* face-centered cubic Al(100)/wurtzite-derived Mg2PN3(100): r²SCAN+rVV10 shortest nearest-neighbour distance across the interface 1.94 Å, potential step due to the interface dipole 2.44 eV
* wurtzite-stannite Cu2CdSiS4(110)/rhombohedral RbYS2(10-11): r²SCAN+rVV10 with HSE06 band edges VBO (film − the substrate) 0.553 eV, CBO (film − the substrate) -0.311 eV
* Mg2IrAl2 in P4/nmm: PBEsol bulk modulus B_0 78 GPa
* cubic VH2(111)/hexagonal Li3As(0001), fit 2: r²SCAN+rVV10 (remark: this method failed a lab check: work of separation) work of separation W_sep 0.520 J/m2
* monolayer SnSe on NiSi2(110): r²SCAN+rVV10 with HSE06 band edges (remark: this method failed a lab check: a barrier's change between two contacts, against spectra) E_c − E_F at the interface 0.913 eV, E_F − E_v at the interface 0.632 eV
* tetragonal SnO2(100)/tetragonal CuInSe2(110): r²SCAN+rVV10 with HSE06 band edges VBO (film − the substrate) -2.37 eV, CBO (film − the substrate) -0.255 eV [lab value: the interface of SnO2 with CuInSe2: valence band offset 2.6 eV (in size, core-level XPS)]
* cubic Ca(100)/TiSi2(001) [Fddd], fit 3: r²SCAN+rVV10 work of separation W_sep 1.69 J/m2, shortest nearest-neighbour distance across the interface 2.84 Å, V_CPD -0.854 eV
* M-NdNbO4(010)/monoclinic YNbO4(010): r²SCAN+rVV10 with HSE06 band edges (remark: 4f levels left out) VBO (film − the substrate) 0.156 eV, CBO (film − the substrate) 0.157 eV
* cubic TbNiSb(100)/cubic BaSnO3(100): r²SCAN+rVV10 work of separation W_sep 1.91 J/m2, shortest nearest-neighbour distance across the interface 1.89 Å, potential step due to the interface dipole 0.498 eV
* hexagonal AlN(10-10)/6H SiC(10-10): r²SCAN+rVV10 shortest nearest-neighbour distance across the interface 1.76 Å, potential step due to the interface dipole -1.82 eV
* cubic SrO(100)/α-GaGeTe(0001): r²SCAN+rVV10 work of separation W_sep 0.322 J/m2, shortest nearest-neighbour distance across the interface 3.55 Å, potential step due to the interface dipole -0.360 eV
* CdS(000-1) with an Ag overlayer: r2SCAN interfacial energy 0.652 J/m2
* orthorhombic ScAlO3(110)/rhombohedral Th3N4(0001): r²SCAN+rVV10 with HSE06 band edges VBO (film − the substrate) -2.79 eV, CBO (film − the substrate) 1.51 eV
* Ta7C3 in P63, partner: Zn(0001), face: (0 0 1): r2SCAN r²SCAN adhesion energy per unit area on zinc (0001) 3.25 J/m2
* Fm-3m NaCl(110) on P63mc InN(11-20), fit 2: r²SCAN+rVV10 work of separation W_sep 0.750 J/m2, shortest nearest-neighbour distance across the interface 2.25 Å, potential step due to the interface dipole -1.31 eV
* face-centered cubic Pt(111)/SnSe(100) [Pnma] interface: r²SCAN+rVV10 with HSE06 band edges (remark: this method failed a lab check: a barrier's change between two metals on one substrate) E_c − E_F at the interface 0.336 eV, E_F − E_v at the interface 0.647 eV
* cubic Ir(100)/trigonal Sc2C(10-10), fit 3: r²SCAN+rVV10 work of separation W_sep 4.72 J/m2, shortest nearest-neighbour distance across the interface 2.07 Å, V_CPD 2.82 eV
* P-6m2 NbN(10-10) on P42/mnm TiO2(100): r²SCAN+rVV10 (remark: this method failed a lab check: work of separation) work of separation W_sep 1.37 J/m2
* CaGeN2 in I-42d: r2SCAN E_f -0.79 eV/atom
* rock-salt NiO(100)/tetragonal Pb2ZrTiO6(110) [perovskite (100)]: r²SCAN+rVV10 work of separation W_sep 2.30 J/m2, shortest nearest-neighbour distance across the interface 2.10 Å, potential step due to the interface dipole 0.582 eV
* HfRe on amorphous HfO2: r2SCAN (remark: a learned potential made the glass; this method failed a lab check: effective work function on HfO₂) Φ_m,eff 3.56 eV
* P63/mmc TaS2(0001) on Pm-3m NbIr3(100), fit 2: r²SCAN+rVV10 work of separation W_sep 2.76 J/m2, shortest nearest-neighbour distance across the interface 2.26 Å, V_CPD 0.980 eV
* P63mc BeO(10-10) on Pm-3m Mg3NF3(100): r²SCAN+rVV10 work of separation W_sep 1.37 J/m2, shortest nearest-neighbour distance across the interface 1.84 Å, potential step due to the interface dipole 1.07 eV
* VW2Co in P4/mmm: PBEsol bulk modulus B_0 272 GPa
* cubic Y2O3(110)/cubic C(100): r²SCAN+rVV10 with HSE06 band edges VBO (film − the substrate) -2.37 eV, CBO (film − the substrate) -1.99 eV
* tetragonal BaNb4O6(001)/face-centered cubic Au(111), fit 4: r²SCAN+rVV10 work of separation W_sep 1.26 J/m2, shortest nearest-neighbour distance across the interface 3.19 Å, V_CPD -4.09 eV
* orthorhombic Y4C5(010)/hexagonal BN(0001), fit 2: r²SCAN+rVV10 shortest nearest-neighbour distance across the interface 1.67 Å, potential step due to the interface dipole 0.529 eV
* B1 KF(100)/tetragonal BaO2(001), fit 2: r²SCAN+rVV10 work of separation W_sep 0.292 J/m2, shortest nearest-neighbour distance across the interface 2.65 Å, potential step due to the interface dipole -0.795 eV
* gamma-TiAl in P4/mmm: r2SCAN E_f -0.45 eV/atom [lab value: formation enthalpy -72.7 kJ/mol]
* P-3m1 MgI2(0001) on P-3m1 SrMg2Bi2(0001): r²SCAN+rVV10 with HSE06 band edges VBO (film − the substrate) -3.60 eV, CBO (film − the substrate) -0.0308 eV
* cubic LiCl(100)/tetragonal AlInP2(001) [zincblende (100)]: r²SCAN+rVV10 work of separation W_sep 0.307 J/m2, shortest nearest-neighbour distance across the interface 2.57 Å, potential step due to the interface dipole -0.225 eV
* P63mc AlN(10-10) on C2/c BiVO4(11-1), fit 4: r²SCAN+rVV10 work of separation W_sep 1.64 J/m2, shortest nearest-neighbour distance across the interface 1.81 Å, potential step due to the interface dipole 0.689 eV